Calculated properties

Mn2InB2(100) (space group Cmmm, orthorhombic), 8.6 Å film
functional: DFT (PBE)
remark: doubtful
work function: 4.32 eV

Al4SbPAs2 (space group Pm, monoclinic)
functional: PET-OMAD-S (machine-learned potential)
volume: 23.6 Å³ per atom

beryllium aluminium oxide (space group P21/m, monoclinic)
functional: DFT (PBE)
formation energy: -2.88 eV per atom
measured: BeAl2O4 (chrysoberyl, Pnma): formation enthalpy = -2300.8 kJ/mol (298.15 K)

Cs2Pb2Br5Cl (space group I4/mmm, tetragonal)
functional: DFT (PBEsol)
electron effective mass: 0.19 electron masses

hcp Sc (space group P63/mmc), (0001) surface, 7.6 Å film
functional: DFT (PBE)
density of states within about 0.2 eV of the Fermi level: 2.583 states/eV per atom

TaW3 (space group Fm-3m), (110) surface, 9.0 Å film
functional: DFT (PBEsol)
mean distance to the nearest neighbour: 2.685 Å
distance between the film's outermost nuclei: 6.760 Å
shortest distance between two atoms: 2.657 Å

ordered In0.75Ga0.25N(11-20) (space group R3m, rhombohedral), 5.2 Å film
functional: DFT (PBEsol)
electron affinity: 4.60 eV

SrB4S7 (space group Pmn21, orthorhombic), substitutional Ba impurity at the Sr site (BaSr), 1 in 4
functional: PBEsol+D3
remark: doubtful: it includes the strain energy of another functional's geometry
substitution energy: -0.26 eV

orthorhombic GeS (space group Pnma), sheet, 1 layer
functional: rev-vdW-DF2
ionization energy: 5.22 eV
measured: GeS (orthorhombic (GeS-type, Pnma)): ionisation energy = 5.7 eV (photoemission)

In2GaAs2Sb(010) (space group Imm2, orthorhombic), 19.6 Å film
functional: PBEsol+D3(BJ)
remark: doubtful: it includes the strain energy of another functional's geometry
surface energy: 0.80 J/m²

TaVN2 (space group P321)
functional: PET-OMAD-S (machine-learned potential)
formation energy: -1.23 eV per atom

Co3NiSi8 (space group P-1, triclinic), substitutional As impurity at the Si site (AsSi) (next to 2 Co and 2 Ni), 1 in 24
functional: DFT (LDA)
remark: doubtful: it includes the strain energy of another functional's geometry
substitution energy: 0.81 eV